Calculated properties

[DFT (PBE)] ordered Hf0.25Zr0.25Ti0.5O2 (C2/m), uniaxial strain ∥ [001]: -1.5%: volume = 12 Å³ per atom
[DFT (PBE)] MnFe2CoB2 (Cm), (001) in-plane biaxial strain of +0.8%: volume = 9 Å³ per atom
[PET-MAD-S 1.6 (machine-learned potential)] In2GaN3 (I-4m2): volume = 14 Å³ per atom
[DFT (PBEsol)] scandium orthoaluminate perovskite (Pnma), uniaxial strain ∥ [001]: +1.5%: volume = 9 Å³ per atom; vs measured: unstrained ScAlO3 (Pnma): volume = 9.30 Å³/atom (293 K, diffraction)
[PET-OMAD-S+D3(BJ) (machine-learned potential)] WSSe (P-6m2), P-6m2-ordered, unlike-pair fraction 35%: volume = 18 Å³ per atom
[DFT (PBE)] CuGeO2 (P4/nmm), at 2.5 gigapascals: volume = 14 Å³ per atom
[PET-MAD-S 1.6 (machine-learned potential)] TiSi2O6 (C2), uniaxial strain ∥ [010]: -0.8%: volume = 14 Å³ per atom
[PET-OMat-S (machine-learned potential)] α-LiMgP: volume = 18 Å³ per atom
[MACE-MPA-0 (machine-learned potential)] C3Si2 (R3m), (11-20) in-plane biaxial strain of -2%: volume = 10 Å³ per atom
[rev-vdW-DF2] YLuCl6 (C2): volume = 29 Å³ per atom
[PET-OMat-S (machine-learned potential)] MnNiAgGe (F-43m): volume = 15 Å³ per atom
[PET-OMat-S (machine-learned potential)] CuCo4AlSe8 (F-43m): volume = 19 Å³ per atom
[DFT (PBEsol)] ordered PbHf0.5Ti0.5O3 (P4/mmm), at 10 gigapascals: volume = 12 Å³ per atom
[PW91] CdZn5Se6 (P3m1): volume = 25 Å³ per atom
[DFT-LDA] Mo3VS8 (Imm2), +1% uniaxial strain along [001]: volume = 17 Å³ per atom
[PET-OMat-S (machine-learned potential)] PbAl2S4 (Cccm), -1% biaxial strain in the (001) plane: volume = 24 Å³ per atom
[CHGNet 0.3.0 (machine-learned potential)] Ga4Al3PAs6 (R3m): volume = 23 Å³ per atom
[PET-OMat-S+D3(BJ) (machine-learned potential)] Sc6InAlN8 (Pmmm), -1.5% uniaxial strain along [100]: volume = 11 Å³ per atom
[LAK] PbTiO2S (P4/mmm): volume = 16 Å³ per atom
[GFN1-xTB (tight binding)] ordered Si0.5Sn0.5 (Cm): volume = 27 Å³ per atom
[DFT (PBE)] InGaS2 (I222): volume = 24 Å³ per atom
[SevenNet-l3i5+D3(BJ) (machine-learned potential)] NiAs-type baria (P6_3/mmc): volume = 21 Å³ per atom
[DFT-LDA] As2SiO5 (Cmc2_1): volume = 12 Å³ per atom
[PET-OMat-S (machine-learned potential)] HgMgSe2 (R3m): volume = 29 Å³ per atom